DFT results

Compound  Symmetry  System  Method  V/N [A^3/atom]  lab value
indium bismuth tantalum oxide (InBiTa₂O₈)  P-1  -  MACE-MPA-0 (machine-learned potential)  13.2  -
HgPtCl6  C2/m  +1.5% uniaxial strain along [001]  MACE-MPA-0+D3(BJ) (machine-learned potential)  25.2  -
TiAgF6  P-1  +1% biaxial strain in the (001) plane  r2SCAN meta-GGA  14.0  unstrained TiAgF6 (P-1): volume 14.10 Å³/atom (diffraction)
barium silver silicide (BaAg₃Si)  I4mm  -  PET-OMAD-S (machine-learned potential)  22.3  -
Ca₂NF  R-3m  -  BLYP  16.3  -
LaY3Se8  Cm  -  HSE06 hybrid DFT  27.4  -
Ni₅SiAs  P4/mmm  -  PET-OMat-S (machine-learned potential)  11.9  -
beryllium oxide (BeO)  F-43m  -  PET-OMat-S (machine-learned potential)  7.1  BeO (P63mc): volume 6.90 Å³/atom (diffraction)
SnZn4Te2Se3  Cm  -  r2SCAN meta-GGA  27.0  -
silver thallium bismuth oxide (Ag₃Tl₂BiO₆)  C2/m  +0.8% biaxial strain parallel to (100)  HSE06 hybrid DFT  17.0  -
lithium zinc chloride (Li₂ZnCl₄)  P-42m  -  PET-OMAD-S+D3(BJ) (machine-learned potential)  21.0  Li2ZnCl4 (Fd-3m): volume 19.77 Å³/atom (diffraction)
Mg2Si  Fm-3m  -  HSE06 hybrid DFT  21.2  volume 21.34 Å³/atom (diffraction)
Ta3GaC  Cmcm  -  HSE06 hybrid DFT  14.6  -
cesium sodium selenide (CsNaSe)  P-6m2  -  PET-OMAD-S (machine-learned potential)  34.8  CsNaSe (P4/nmm): volume 33.56 Å³/atom (diffraction)
LuYPAsO₈  I-4m2  -  PET-OMAD-S (machine-learned potential)  12.4  -
LaSI  R-3m  -  rev-vdW-DF2  35.1  -